Computed values

Compound; Symmetry; Case; experiment; Theory; Remark; ω_max(Γ) [cm^-1]
AgAl2Cu; P3m1; -; -; SevenNet-0 (machine-learned potential); without LO-TO splitting; 387
powellite (calcium molybdate); -; -; highest zone-centre phonon = 879 cm⁻¹ (spontaneous Raman); PBEsol; without LO-TO splitting; 873
rock-salt YS; Fm-3m; +2% uniaxial strain along [110], other dimensions held; -; PBEsol; without LO-TO splitting; 299
B2 RuAl; Pm-3m; +2.4% biaxial strain in the (001) plane; -; PBEsol; without LO-TO splitting; 307
chernovite (yttrium arsenate); -; -; highest zone-centre phonon = 888 cm⁻¹ (powder, Raman); PBE; without LO-TO splitting; 836
zincblende Si0.5Ge0.5; -; -0.8% biaxial strain in the (001) plane; Si0.5Ge0.5 (diamond-type random alloy, Fd-3m): highest zone-centre phonon = 490 cm⁻¹ (film, 300 K, Raman scattering); LDA; without LO-TO splitting; 422
dibarium nitride; R-3m; +3% biaxial strain in the (0001) plane, other dimensions held; -; PBEsol; without LO-TO splitting; 301
antifluorite beryllium carbide; -; at 5 GPa; -; PBEsol; without LO-TO splitting; 732
marcasite-type ruthenium diarsenide; Pnnm; +2% biaxial strain in the (001) plane, other dimensions held; -; PBEsol; without LO-TO splitting; 285
yttrium thiophosphate; I-4; on the lattice of InPS4; -; PET-MAD-S 1.6 (machine-learned potential); without LO-TO splitting; 556
hcp rhenium; -; at 2 GPa; -; PET-OMAD-S (machine-learned potential); without LO-TO splitting; 152
BCa3N3; P4/mmm; -2.4% biaxial strain in the (001) plane; -; SevenNet-l3i5 (machine-learned potential); without LO-TO splitting; 1735
rocksalt calcium selenide; Fm-3m; -; highest zone-centre phonon = 168 cm⁻¹ (single crystal, infrared reflection); PBEsol; without LO-TO splitting; 182
Mo2NbW; Fm-3m; -; -; MACE-MPA-0 (machine-learned potential); without LO-TO splitting; 237
Li2CuP; P63/mmc; -; -; PET-OMAD-S (machine-learned potential); without LO-TO splitting; 438
ordered Ti0.5Hf0.5C; P4/mmm; -; -; r2SCAN; without LO-TO splitting; 651